Calculations on Al<sub>4</sub>HfGeSi<sub>2</sub>O<sub>14</sub> in Cm with r²SCAN (remark: doubtful) yield a m<sub>h</sub>* (harmonic average over directions) of 3.019 m_0. With PET-OMAD-S (machine-learned potential), we obtain for Sc4AlN5 in R-3m (remark: without LO-TO splitting) a top zone-centre optical mode of 681 1/cm. With PET-MAD-S 1.6 (machine-learned potential), we obtain for Sc<sub>3</sub>GaAl<sub>2</sub>N<sub>6</sub> in Amm2 an average volume per atom of 12 Å³ per atom. With AM05, we obtain for Cu<sub>2</sub>O in Pn-3m an average volume per atom of 13 Å³ per atom. When it is measured, the volume is 12.97 Å³/atom (diffraction). With LDA, we obtain for CoNiSnSi in P4mm (-1% (001) biaxial strain) an average volume per atom of 13 Å³ per atom. With MACE-MPA-0 (machine-learned potential), we obtain for Pt4GeSi3 in R3m a lowest ω<sub>opt</sub>(Γ) (< 0 if imaginary) of -66.62 1/cm. With PBEsol, we obtain for wurtzite BN (remark: without LO-TO splitting) a top zone-centre optical mode of 1116 1/cm. When BN (hexagonal, P63/mmc) is measured, the highest zone-centre phonon is 1370 cm⁻¹ (Lorentz oscillator parameters from literature infrared data). Calculations on alpha-PbO<sub>2</sub> in Pbcn with PBEsol yield an average volume per atom of 14 Å³ per atom. Experimentally, PbO2 (Pbcn) has a volume of 13.49 Å³/atom (diffraction). With PBEsol, we obtain for Ca3AsBr3 in Pm-3m an average volume per atom of 29 Å³ per atom. Calculations on MgZnCl4 in P-4m2 (-1% uniaxial strain along [110]) with rev-vdW-DF2 yield a calculated bandgap of 4.0 eV. With PBEsol, we obtain for In<sub>3</sub>PAsSb in Cm (-1.2% (100) biaxial strain) an average volume per atom of 29 Å³ per atom. With PBE, we obtain for Rb<sub>2</sub>PtC<sub>2</sub> in P-3m1 (at the lattice parameters of K<sub>2</sub>PtC<sub>2</sub>) (remark: without LO-TO splitting) a top zone-centre optical mode of 1809 1/cm. Experimentally, unstrained Rb2PtC2 (P-3m1) has a highest zone-centre phonon of 1833 cm⁻¹ (powder, Raman). Calculations on Ti<sub>2</sub>VO<sub>5</sub> in Cmcm with PBE+U yield a cell parameter a of 3.793 Å, a b lattice parameter of 9.891 Å and a lattice constant c of 10.20 Å. With PBEsol, we obtain for KCrBr3 in Pm-3m a heat of formation of -1.2 eV per atom. With r2SCAN+rVV10, we obtain for Ag<sub>3</sub>Au<sub>3</sub>Sn<sub>2</sub> in P-6m2 (remark: doubtful: it includes the strain energy of another functional's geometry) a heat of formation of 0.0 eV per atom. Calculations on ReWMo<sub>2</sub>S<sub>8</sub> in P-6m2 with PBE (remark: doubtful: it includes the strain energy of another functional's geometry) yield a heat of formation of -0.8 eV per atom. Calculations on Ta<sub>4</sub>MoWCo<sub>2</sub> in P4/mmm (+0.75% (110) biaxial strain) with EAM (force field) yield an E<sub>strained</sub> − E<sub>unstrained</sub> of 0.662 meV/atom and a mean in-plane stress σ<sub>∥</sub> (positive = tensile) of 0.893 GPa. With rev-vdW-DF2, we obtain for ZnSnS<sub>2</sub> in P-6m2 (at p = 1.5 GPa) a calculated direct band gap of 0.216 eV. With LDA, we obtain for a 2D form of ordered InSe<sub>0.5</sub>S<sub>0.5</sub> (+2% in-plane uniaxial strain perpendicular to the shortest lattice vector) a calculated direct band gap of 1.632 eV. Calculations on B2 CoFe with PBEsol yield a density of electronic states g(E) within roughly 0.2 eV on either side of the Fermi level of 0.739 states/eV per atom, an average Fermi velocity of 3.873 10⁵ m/s, a spin polarization P close to the Fermi level of -58.12 %, a maximum atom-resolved spin moment of 2.763 μB and an energy per atom referenced to the Pmm2 structure of -47.84 meV/atom. Experimentally, it has an ordered moment of 2.9 μB (for Fe). Calculations on Fe<sub>6</sub>PtO<sub>8</sub> in C2/m with PBE+U yield a maximum atom-resolved spin moment of 3.750 μB. With PET-MAD-S 1.6 (machine-learned potential), we obtain for Ta<sub>2</sub>WC<sub>3</sub> in C2/m (at p = 10 GPa) an average volume per atom of 10 Å³ per atom. With PET-MAD-S 1.6 (machine-learned potential), we obtain for ordered Sn<sub>0.375</sub>Si<sub>0.625</sub> in P3m1 a heat of formation of 0.2 eV per atom. Calculations on Zn<sub>2</sub>HfSnO<sub>6</sub> in R3 (-1% (0001) biaxial strain) with MACE-MPA-0 (machine-learned potential) yield an average volume per atom of 12 Å³ per atom. Calculations on ordered Hf<sub>0.75</sub>Zr<sub>0.25</sub>O<sub>2</sub> in Amm2 (uniaxial [001] strain of +2%) with r²SCAN yield an E<sub>strained</sub> − E<sub>unstrained</sub> of 3.649 meV/atom and an axial stress under uniaxial loading (tensile positive) of 5.550 GPa. With PBE+U, we obtain for FeMn<sub>2</sub>Pb<sub>2</sub>O<sub>8</sub> in P2<sub>1</sub>/m a magnetic moment per atom of 0.0 Bohr magnetons per atom. Calculations on Si2CGe in Pmm2 with PBE yield an average volume per atom of 16 Å³ per atom. Calculations on LaB<sub>6</sub> in Pm-3m (at p = 8 GPa) with PBEsol yield a density of electronic states g(E) within roughly 0.2 eV on either side of the Fermi level of 0.120 states/eV per atom. With SevenNet-l3i5+D3(BJ) (machine-learned potential), we obtain for Sc<sub>2</sub>Te<sub>3</sub> in R-3m an average volume per atom of 28 Å³ per atom. In experiments on Sc2Te3 (Fddd), the volume is 29.41 Å³/atom (298 K, diffraction). With LDA (VWN), we obtain for Zr<sub>4</sub>CN<sub>3</sub> in Pm-3m (at p = 7.5 GPa) a calculated bandgap of 0.0 eV. Calculations on TiTaC2 in Pmmn (+0.8% uniaxial strain along [100]) with r2SCAN+SOC yield a density of electronic states g(E) within roughly 0.2 eV on either side of the Fermi level of 0.285 states/eV per atom, an E<sub>strained</sub> − E<sub>unstrained</sub> of 1.150 meV/atom and an axial stress under uniaxial loading (tensile positive) of 4.222 GPa. With HSE06@PBE, we obtain for Li<sub>6</sub>AsO<sub>5</sub>Cl in F-43m (+1.5% (001) biaxial strain) a calculated bandgap of 5.6 eV.